DFT results

Q: What does HISS give for YLu2Sc3Pd6 (space group Immm) (-0.5% axial strain in the [001] direction)?
A: The theoretical band gap is 0.00 eV.

Q: What does PBEsol give for ZrTa3C4 (space group Pm-3m)?
A: The formation enthalpy is -0.75 eV atom⁻¹.

Task: estimate the PET-OMat-S (machine-learned potential) result for CaIrAu (space group Imma).
Answer: mean atomic volume 19.6 Å³/atom

Task: estimate the r²SCAN result for In4AsSb3 (space group I-42m).
Answer: mean atomic volume 33.5 Å³/atom

In experiments on ZnO (P63mc), the volume is 11.90 Å³/atom (293 K, diffraction).
Q: What does PET-OMAD-S (machine-learned potential) give for zinc oxide (ZnO) (space group P3m1)?
A: The mean atomic volume is 11.8 Å³/atom.

Q: What does SevenNet-l3i5 (machine-learned potential) give for Ag8Co (space group I4/mmm) (remark: not the ground state)?
A: The K_0 is 110 GPa.

Task: estimate the PBEsol result for MgAu2SiSe4 (space group I-42m) (remark: without LO-TO splitting).
Answer: highest-frequency Γ mode without LO–TO splitting 383 cm^-1

Q: What does LDA give for C2H5AsO2 (space group P1) (at a pressure of 4 GPa)?
A: The theoretical band gap is 3.27 eV.

Q: What does PBEsol give for Hf2PdNi3Al2 (space group P3m1)?
A: The density of states within about 0.2 eV of the Fermi energy is 0.601 states/eV per atom.

Q: What does HSE06 give for BaMoSe3 (space group P63/mmc) (at 4 GPa)?
A: The largest local spin magnetic moment μ_spin is 1.501 Bohr magnetons.

Q: What does HSEsol give for Zr2CrMnCo2 (space group Cmcm) ((100) biaxial strain, ε = -1.5%)?
A: The theoretical band gap is 0.00 eV.

Task: estimate the r²SCAN result for PtO2 (space group Pa-3) (+2.4% biaxial strain in the (111) plane).
Answer: E_strain 18.38 meV atom⁻¹ and direction-averaged in-plane stress σ_ip (positive for tension) 12.05 GPa

When unstrained AlNb3 (phase not stated) is measured, the band gap is 0 eV (a metal, no gap).
Task: estimate the r²SCAN result for AlNb3 (space group Immm) (in the AlW3 lattice).
Answer: theoretical band gap 0.00 eV

Q: What does HSE06 give for Ag2HgSnSSe3 (space group Cm) (remark: doubtful: it includes the strain energy of another functional's geometry)?
A: The formation enthalpy is -0.32 eV atom⁻¹.

Task: estimate the PBEsol result for Zr3Ga4 (space group Immm) ((001) biaxial strain, ε = +0.5%).
Answer: mean atomic volume 18.4 Å³/atom

Task: estimate the HSE06 result for NiAgPd2In2 (space group P3m1) (remark: without LO-TO splitting).
Answer: highest-frequency Γ mode without LO–TO splitting 186 cm^-1

Task: estimate the r²SCAN result for Mg6CuGa (space group Amm2).
Answer: mean atomic volume 19.4 Å³/atom

Task: estimate the DD-r2SCANH result for MgHF (space group I41md).
Answer: theoretical band gap 8.41 eV

Q: What does r2SCAN+rVV10 give for SnGeSe3 (space group P-31m)?
A: The crystal density is 5.476 g/cc, the average nearest-neighbor distance is 2.469 Å, the lattice parameter a is 6.676 Å, the c is 6.728 Å and the mean first-shell distance ⟨R⟩ for the Se site is 2.362 Å.

Task: estimate the rVV10 result for C12H10I2CdN2O4 (space group P-1).
Answer: lowest zone-center optical phonon frequency (negative if imaginary) 29.03 cm^-1

Q: What does PBEsol give for Ir3Pt2Al5 (space group P4/mmm)?
A: The mean atomic volume is 13.8 Å³/atom.

Q: What does PBEsol+DMFT give for Fe3Pb (space group P4mm) (remark: not the ground state)?
A: The largest lasting magnetic moment of any d shell in the paramagnetic regime is 2.264 Bohr magnetons and the highest instantaneous on-site magnetic moment of the d electrons is 2.575 Bohr magnetons.

Q: What does r²SCAN give for Sr2CoPd3Ge4 (space group P-4m2)?
A: The mean atomic volume is 19.4 Å³/atom.

Q: What does LDA give for GaAlAsSb (space group P3m1)?
A: The G_VRH is 34.76 GPa, the isotropic Young's modulus in the Voigt–Reuss–Hill (VRH) scheme is 87.81 GPa, the elastic constant C11 is 109.8 GPa, the elastic constant C12 is 40.88 GPa, the elastic constant C13 is 29.24 GPa and the elastic constant C33 is 138.3 GPa.